Simulation summary

crystal, symmetry, case, measured, theory, remark, result
HfZrS4, P2/m, "S_i⁰ center, calculated in a cell of 24 atoms", -, PBE0@PBE, -, calculated max. energy gap near EF 2.680 eV; calculated gap between the highest occupied and lowest unoccupied levels 2.680 eV
Mg4ZnSe5, I4/m, "V_Se⁰ center (next to 4 Mg and 2 Zn), calculated in a cell of 30 atoms", -, DFT (PBE), -, calculated max. energy gap near EF 1.173 eV; calculated gap between the highest occupied and lowest unoccupied levels 0.022 eV
Y2O3, R-3c, "Hg_Y center, substitution level 1/12", undoped Y2O3 (Ia-3): band gap = 5.6 eV (approximate), DFT-LDA, -, calculated max. energy gap near EF 2.620 eV; calculated gap between the highest occupied and lowest unoccupied levels 0.000 eV
MoSSe, P-6m2, "As_Se center, substitution level 1/8", "MoSSe (P3m1): band gap = 1.96 eV (film, 1 layer, 13 K, scanning tunnelling spectroscopy)", rVV10, "doubtful: the moment doesn't fit the electron count, so bands are partly filled on this k-mesh", calculated max. energy gap near EF 0.411 eV; calculated gap between the highest occupied and lowest unoccupied levels 0.000 eV
β-Lu2Si2O7, -, "O_i⁰ center, calculated in a cell of 33 atoms", "undoped Lu2Si2O7 (C2/m): optical gap = 7.15 eV (10 K, exciton peak in synchrotron VUV luminescence excitation)", PBE+D3(BJ), -, calculated max. energy gap near EF 4.080 eV; calculated gap between the highest occupied and lowest unoccupied levels 4.080 eV
In2SeS, P-6m2, "Zn substituting for In (next to 1 In and 3 Se), 1 in 16", -, PBE+D3(BJ), "doubtful: the moment doesn't fit the electron count, so bands are partly filled on this k-mesh", calculated max. energy gap near EF 0.228 eV; calculated gap between the highest occupied and lowest unoccupied levels 0.000 eV
InGaAs2, P1, -, "Ga0.5In0.5As (alloy, F-43m): band gap = 0.72 eV (polycrystal, 300 K, direct, n = 5e16 to 2.5e18 cm-3, photoconductivity)", LAK, -, calculated max. energy gap near EF 0.552 eV; calculated gap between the highest occupied and lowest unoccupied levels 0.552 eV
Tl3SbS3, R3m, "neutral Sb-on-S antisite, 28-atom cell", undoped Tl3SbS3 (R3m): band gap = 1.8 eV, AM05, -, calculated max. energy gap near EF 0.421 eV; calculated gap between the highest occupied and lowest unoccupied levels 0.000 eV
zinc-blende GaN, F-43m, "As substituting for N, 1 in 27", undoped GaN (F-43m): band gap = 3.28 eV, PBE0@PBE, -, calculated max. energy gap near EF 2.583 eV; calculated gap between the highest occupied and lowest unoccupied levels 2.583 eV
Rb2Sn2O3, R-3m, -, -, HSE06 hybrid DFT, -, calculated max. energy gap near EF 2.073 eV; calculated gap between the highest occupied and lowest unoccupied levels 2.073 eV
ZnI2O6, P21, -, "band gap = 3.9 eV (powder, optical absorption edge)", r2SCAN meta-GGA, -, calculated max. energy gap near EF 3.658 eV; calculated gap between the highest occupied and lowest unoccupied levels 3.658 eV
zinc blende AlAs, -, "Sb_As center, substitution level 1/16", "undoped AlAs (zincblende, F-43m): band gap = 2.15 eV (300 K, indirect)", DFT (PBE), -, calculated max. energy gap near EF 1.315 eV; calculated gap between the highest occupied and lowest unoccupied levels 1.315 eV
BiF5, I4/m, -, -, PBE+D3(BJ), -, calculated max. energy gap near EF 3.548 eV; calculated gap between the highest occupied and lowest unoccupied levels 2.139 eV
Na3Sb, Cmcm, "(11-20) biaxial strain, ε∥ = -1.2%", "unstrained Na3Sb (α, P63/mmc): band gap = 1.1 eV", DFT-LDA, -, calculated max. energy gap near EF 0.396 eV; calculated gap between the highest occupied and lowest unoccupied levels 0.396 eV
GaAl5Sb6, P3m1, "Al_i⁰ center, calculated in a cell of 48 atoms", -, DFT-LDA, -, calculated max. energy gap near EF 0.511 eV; calculated gap between the highest occupied and lowest unoccupied levels 0.000 eV
GeSi2N4, Pm, -, -, revTPSS, -, calculated max. energy gap near EF 3.578 eV; calculated gap between the highest occupied and lowest unoccupied levels 3.578 eV
MgZnSe2, P3m1, "In_Zn center, substitution level 1/9", -, PBE0@PBE, -, calculated max. energy gap near EF 1.939 eV; calculated gap between the highest occupied and lowest unoccupied levels 0.427 eV; maximum local spin moment 0.093 Bohr magnetons
Ta2O5, Cmmm, "N substituting for O (site 1 of 3), 1 in 20", undoped Ta2O5 (phase not stated): band gap = 4.2 eV (300 K), HSE06@PBE, doubtful, calculated max. energy gap near EF 2.101 eV
WMoS3Se, P3m1, -, -, GLLB-SC, -, calculated max. energy gap near EF 1.348 eV; calculated gap between the highest occupied and lowest unoccupied levels 1.348 eV
TaSbO5, Pm, "Sb_Ta⁰ center, calculated in a cell of 28 atoms", -, HSE06@PBE, -, calculated max. energy gap near EF 2.731 eV; calculated gap between the highest occupied and lowest unoccupied levels 2.731 eV
ZrGeO4, P4/nbm, -, -, DFT (PBE), -, calculated max. energy gap near EF 3.531 eV; calculated gap between the highest occupied and lowest unoccupied levels 3.531 eV
SnGeSi2O8, Cmmm, -, -, HSE06 hybrid DFT, -, calculated max. energy gap near EF 4.082 eV; calculated gap between the highest occupied and lowest unoccupied levels 4.082 eV
wurtzite AlN, P63mc, -, "band gap = 6.28 eV (wurtzite, 300 K)", PW91, -, calculated max. energy gap near EF 4.167 eV; calculated gap between the highest occupied and lowest unoccupied levels 4.167 eV
NaAgCl2, P2/m, "Se_Cl center (site 3 of 4), substitution level 1/12", -, DFT (PBE), -, calculated max. energy gap near EF 1.556 eV; calculated gap between the highest occupied and lowest unoccupied levels 0.000 eV